First-principles data

r2SCAN run on PtTl2 (space group I4/mcm) finished: volume = 22.6 Å³/atom; vs lab value: volume = 21.58 Å³/atom (diffraction)
r²SCAN+rVV10 run on C5H5BBrNO2 (space group P21/c, monoclinic) finished: volume = 11.0 Å³/atom; vs lab value: volume = 11.58 Å³/atom (120 K, diffraction)